Simulation summary

r²SCAN+rVV10 run on cubic double perovskite RuCrSr2O6 finished: theoretical smallest direct gap = 0.88 eV
HSE run on BiBr (bismuth monobromide) (C2/m) finished: theoretical smallest direct gap = 1.26 eV
HSE run on BiLiS2 (R-3m) finished: theoretical smallest direct gap = 1.99 eV
r²SCAN+rVV10 run on CaNa2S2 (Pbcn) finished: theoretical smallest direct gap = 3.31 eV
HSE run on Ag2CsPO4 (I-42m) finished: theoretical smallest direct gap = 3.84 eV, ρ_calc = 5.70 g/cc
HSE run on PbCs2O3 (Cmcm) finished: theoretical smallest direct gap = 2.90 eV
r²SCAN+U run on VCuF6 (P-1) finished: theoretical smallest direct gap = 1.01 eV
HSE run on CsBrCl3 (I4/mmm) finished: theoretical smallest direct gap = 2.35 eV
HSE run on RbSc2Cl2F5 (I4/mmm) finished: theoretical smallest direct gap = 5.06 eV
HSE run on V2MoO8 (P1) finished: theoretical smallest direct gap = 3.77 eV
r²SCAN run on NaNbO3 (sodium niobate) (I4/mcm) finished: theoretical smallest direct gap = 2.28 eV [lab value: NaNbO3 (Pbcm): smallest direct gap 4.45 eV (295 K, spectroscopic ellipsometry)]
r²SCAN+U run on CrY2O5 (Pnma) finished: theoretical smallest direct gap = 1.35 eV
HSE run on HfNaON (P3m1) finished: theoretical smallest direct gap = 5.05 eV
GGA-PBE run on MgSeO3 (magnesium selenite) (Pnma) finished: theoretical smallest direct gap = 4.37 eV
HSE run on MnNiO2 (R-3m) finished: theoretical smallest direct gap = 3.74 eV
r²SCAN+U run on Na3FeO4 (sodium ferrate(V)) (C2/c) finished: theoretical smallest direct gap = 1.35 eV